Calculated properties

| crystal | space group | system | functional | remark | result | observed |
|---|---|---|---|---|---|---|
| tetragonal calcium gold copper germanide (CaAuCuGe$_{2}$) | I-4m2 | (100)-oriented surface, 8.5 Å slab | HSE06 | - | work function φ 4.17 eV | - |
| intermetallic BaCaZn | - | (110) film, approximately 11 Å thick | HSE06 | - | density of states N(E) averaged over approximately E$_{F}$ ± 0.2 eV 0.807 states/eV per atom | - |
| vanadium cadmium iodide (VCdI$_{4}$) | - | neutral antisite vanadium on the iodine sublattice (next to 1 Cd and 2 V) in a sheet, 36 atoms/cell | r2SCAN+D3(BJ)-ATM | doubtful: the run may have ended in a false, metastable or unconverged electronic or spin state | total spin moment m$_{s}$ of the cell 22 Bohr magnetons; maximum site-projected spin moment 2.988 Bohr magnetons | - |
| hexagonal intermetallic Mg$_{3}$Y$_{3}$Au$_{2}$Cu | P-62m | - | PET-OMAD-S (machine-learned potential) | - | polycrystalline shear modulus in the Voigt-Reuss-Hill approximation 24.39 GPa; VRH-averaged elastic modulus E 65.31 GPa; elastic stiffness constant C$_{11}$ 95.38 GPa; elastic stiffness constant C$_{12}$ 47.65 GPa; elastic stiffness constant C$_{13}$ 60.27 GPa; elastic stiffness constant C$_{33}$ 80.74 GPa | - |
| hexagonal intermetallic Lu$_{5}$Tl$_{3}$ | P6$_{3}$/mcm | neutral V$_{\mathrm{Tl}}$ center, supercell of 32 atoms, under thallium-rich conditions | HSE06 | doubtful: it includes the strain energy of another functional's geometry | ΔE$_{f}$ 2.05 eV | - |
| monoclinic intermetallic Sr$_{2}$Ag$_{2}$Ga | C2/c | (010)-oriented surface, 12.1 Å slab | HSE06 | - | work function φ 2.86 eV | - |
| trigonal thallium iridium chromium oxide (TlIrCrO$_{6}$) | P312 | neutral Cu$_{\mathrm{i}}$ center, supercell size: 27 atoms, reference: pure elements | r2SCAN-L | doubtful: it includes the strain energy of another functional's geometry | ΔE$_{f}$ -0.17 eV | - |
| orthorhombic barium tungsten oxide (Ba$_{2}$WO$_{5}$) | Pnma | Sb$_{\mathrm{W}}$ center, site fraction 1/4 | vdW-DF2 | - | calculated maximum gap around the Fermi energy 2.478 eV; calculated E$_{gap}$ (HOMO-LUMO) 0.000 eV | undoped Ba2WO5 (Pnma): band gap = 3.9 eV (powder, UV-vis diffuse reflectance) |